{"compound": "Ag2 S3 Te1", "space_group": "Cc", "method": "PBEsol", "volume [Å³ per atom]": 21.9, "measured": "volume 22.90 Å³/atom (diffraction)"}
{"compound": "Ni2 Ti1", "space_group": "Cmcm", "system": "-1% uniaxial strain along [010]", "method": "r2SCAN", "energy relative to the unstrained cell [meV/atom]": 0.675, "uniaxial stress, positive in tension [GPa]": -1.632}
{"compound": "Cd1 Mg1 O4 Zn2", "space_group": "R3m", "method": "MACE-MPA-0 (machine-learned potential)", "volume [Å³ per atom]": 13.4}
{"compound": "Cu1 H6 Ir1 K2", "space_group": "P-3m1", "method": "r2SCAN", "volume [Å³ per atom]": 13.8}
{"compound": "Mo1 Si8 Ti1 W2", "space_group": "Pmmm", "method": "PBEsol", "phonon-limited resistivity at 300 K [μΩ cm]": 17.8}
{"compound": "Cd6 Se7 Zn1", "space_group": "R3m", "method": "PBEsol", "elastic Debye temperature [K]": 190.1}
{"compound": "stannite Cu2HgSiTe4", "space_group": "I-42m", "method": "PET-OMAD-S (machine-learned potential)", "volume [Å³ per atom]": 27.5}
{"compound": "La1 O2 Sc1 Te1", "space_group": "I4mm", "method": "sX-LDA", "calculated smallest direct gap [eV]": 2.442}